Ce(H2PO2)3·H2O (P-1): calculated and measured properties

Volume. In the lab it is 11.68 Å³/atom (diffraction). Calculations give 11.25 Å³/atom with r²SCAN+rVV10.